hybrid DFT (HSE06) gives potassium dititanate in No. 12 a calculated band gap of 5.0 eV.

r²SCAN+rVV10 gives LaCN₂Cl in No. 11 a calculated band gap of 3.7 eV.

hybrid DFT (HSE06) gives Al₃BN₄ in No. 1 (spin-unpolarized) a calculated band gap of 4.6 eV.

rev-vdW-DF2 predicts that Cs2Sr(CO3)2 in R-3m has a calculated band gap of 4.4 eV.

DD-r²SCANH with spin-orbit coupling predicts that Nb2PS10 in P21212 has a calculated band gap of 2.9 eV.

hybrid DFT (HSE06) gives BaRb₂O₂ in No. 60 a calculated band gap of 2.6 eV.

hybrid DFT (HSE06) predicts that CdLu₂O₄ in No. 62 has a calculated band gap of 3.4 eV.

DFT (r2SCAN) gives Sc2FeAl4Si2 in I4/mmm a calculated band gap of 0.0 eV.

hybrid DFT (HSE06) predicts that Sr2AmZrO6 in P4/mmm has a calculated band gap of 2.7 eV.

hybrid DFT (HSE06) predicts that Nb₅Ba₃O₁₅ in No. 127 has a calculated band gap of 0.0 eV.

DD-r²SCANH with spin-orbit coupling gives GeSeS in No. 14 a calculated band gap of 3.0 eV.

hybrid DFT (HSE06) predicts that SrO₃ in No. 113 has a calculated band gap of 4.5 eV.

hybrid DFT (HSE06) gives spinel zinc thiochromite a calculated band gap of 1.7 eV.

hybrid DFT (HSE06) gives Bi₂O₆S in No. 15 a calculated band gap of 4.0 eV.

hybrid DFT (HSE06) predicts that In₂CuPSe₂ in No. 119 has a calculated band gap of 0.8 eV.

hybrid DFT (HSE06) predicts that β-magnesium molybdate has a calculated band gap of 5.4 eV. Experimentally, it has a band gap of 4.97 eV (single crystal, optical absorption edge).

hybrid DFT (HSE06) gives rock-salt SrTe in Fm-3m a calculated band gap of 2.5 eV. When it is measured, the smallest direct gap is 3.6 eV (optical spectroscopy).

hybrid DFT (HSE06) gives AuZnF₅ in No. 2 a calculated band gap of 3.8 eV.

G0W0 with spin-orbit coupling gives trigonal potassium hexafluorogermanate a calculated band gap of 11.4 eV.

HSEsol gives chalcopyrite MgSiP2 in I-42d a calculated band gap of 1.9 eV. In experiments on it, the band gap is 2.34 eV (chalcopyrite, UV-vis-NIR transmittance).

DD-RSH-CAM with spin-orbit coupling gives Nb₄Sr₅O₁₅ in No. 165 a calculated band gap of 5.5 eV. Experiment gives it a band gap of 4.04 eV (powder, diffuse reflectance onset).

DD-RSH-CAM with spin-orbit coupling gives GaZn₃AgS₅ in No. 1 a calculated band gap of 3.5 eV.

hybrid DFT (HSE06) gives actinium nitride in No. 225 a calculated band gap of 0.5 eV.

hybrid DFT (HSE06) predicts that Pr₃TlO₆ in No. 206 (remark: 4f levels left out) has a calculated band gap of 2.3 eV.